Measurements on SnSe (Pnma) find a band gap of 0.9 eV (orthorhombic).
Task: estimate the CAM-B3LYP result for α-SnSe in Pnma, no. 62 (r2SCAN+rVV10 optimized structure).
Answer: calculated band-gap energy 3.31 eV

Q: What does r²SCAN0 give for tetragonal KO2 in I4/mmm?
A: The calculated band-gap energy is 3.50 eV.

When Hg3Se2Br2 (C2/m) is measured, the band gap is 2.22 eV (direct).
Q: What does hybrid DFT (HSE06) give for Hg₃Se₂Br₂ in C2/m, no. 12 (r2SCAN+rVV10 optimized structure)?
A: The calculated band-gap energy is 2.32 eV.

Measurements on GeTe (amorphous) find an optical gap of 0.7 eV (298 K, Tauc gap).
Q: What does revPBE give for cubic GeTe in Fm-3m, no. 225?
A: The calculated band-gap energy is 0.43 eV.

In experiments on PdSe2 (Pbca), the band gap is 0.4 eV (thermal gap).
Q: What does mBJ give for orthorhombic PdSe₂ (r2SCAN+rVV10 optimized structure)?
A: The calculated band-gap energy is 0.08 eV.

Q: What does TASK give for double perovskite Ba₂ZnWO₆ (structure relaxed at the r²SCAN level)?
A: The calculated band-gap energy is 3.84 eV.

In the lab, CsErZnSe3 (Cmcm) shows an optical gap of 2.56 eV (for the face normal to the 10.9 Å axis, at an unstated temperature, by optical absorption, on a single crystal).
Task: estimate the CAM-B3LYP result for CsErZnSe₃ in Cmcm, no. 63 (r2SCAN+rVV10 optimized structure) (remark: 4f levels left out).
Answer: calculated band-gap energy 5.76 eV

Measurements on Li2EuGeS4 (I-42m) find a band gap of 2.54 eV (tetragonal).
Q: What does rVV10 give for Li₂EuGeS₄ in I-42m, no. 121?
A: The calculated band-gap energy is 0.00 eV.

Experimentally, OsSb2 (Pnnm) has an optical gap of 0.21 eV (at 298 K, by diffuse reflectance).
Q: What does r²SCAN with its own U and V give for marcasite-type OsSb₂ (structure relaxed at the r²SCAN level)?
A: The calculated band-gap energy is 0.71 eV.

When InSe (R3m) is measured, the band gap is 1.32 eV (rhombohedral, indirect).
Q: What does vdW-DF2 give for γ-InSe in R3m?
A: The calculated band-gap energy is 0.00 eV.

Task: estimate the r²SCANh result for CdCl2-type MnCl₂.
Answer: calculated band-gap energy 4.19 eV

Experiment gives Ba0.5Sr0.5TiO3 (alloy, Pm-3m) a band gap of 3.46 eV (film, optical absorption edge).
Task: estimate the SCAN result for ordered Ba₀.₅Sr₀.₅TiO₃ in Fm-3m, no. 225.
Answer: calculated band-gap energy 2.21 eV

Q: What does DFT-PBEsol give for NbF₅ in C2/m, no. 12 (remark: it relaxed far from the starting structure)?
A: The calculated band-gap energy is 5.05 eV.

Experimentally, HoNiSb (F-43m) has a band gap of 0.15 eV (thermal activation gap).
Task: estimate the AM05 result for HoNiSb in F-43m, no. 216 (remark: 4f levels left out).
Answer: calculated band-gap energy 0.31 eV

In the lab, Cs2Cd3Te4 (Ibam) shows a band gap of 2.45 eV (single crystal, direct, undoped).
Task: estimate the mTASK result for Cs₂Cd₃Te₄ in Ibam, no. 72 (r2SCAN+rVV10 optimized structure).
Answer: calculated band-gap energy 3.10 eV

Q: What does LAK give for Sr₂SnSe₅ in P2₁2₁2, no. 18 (r2SCAN+rVV10 optimized structure)?
A: The calculated band-gap energy is 1.62 eV.

When CdCr2S4 (Fd-3m) is measured, the optical gap is 1.6 eV (spinel, 298 K).
Task: estimate the r²SCAN with its own U and V result for spinel CdCr2S4 in Fd-3m (on the r2SCAN structure).
Answer: calculated band-gap energy 1.47 eV

Q: What does r²SCAN+D3 give for Cs₂CO₃ in P2₁/c, no. 14?
A: The calculated band-gap energy is 4.08 eV.

Task: estimate the HSE06+D3 result for CsLu₇Se₁₁ in Cmce, no. 64.
Answer: calculated band-gap energy 2.17 eV

Q: What does HSE06, corrected for spin-orbit coupling give for NaInTe₂ in I4/mcm, no. 140?
A: The calculated band-gap energy is 1.30 eV.

Q: What does hybrid DFT (HSE06) give for YCd₄O(BO₃)₃ in Cm, no. 8?
A: The calculated band-gap energy is 3.74 eV.

Task: estimate the QSGW with the vertex result for Rb₂In₂(Te₄O₁₀)(TeO₃)₂ in P-1, no. 2 (structure relaxed at the r²SCAN level).
Answer: calculated band-gap energy 5.78 eV

Measurements on Sm4GaSbS9 (Aea2) find a band gap of 2.23 eV (orthorhombic).
Task: estimate the HSE06+D3 result for Sm₄GaSbS₉ in Aea2, no. 41 (remark: 4f levels left out).
Answer: calculated band-gap energy 3.03 eV

In the lab, Ga2Se3 (Cc) shows a band gap of 1.96 eV (β, 300 K, indirect, electroabsorption).
Task: estimate the HISS result for beta-Ga₂Se₃ (structure relaxed at the r²SCAN level).
Answer: calculated band-gap energy 2.49 eV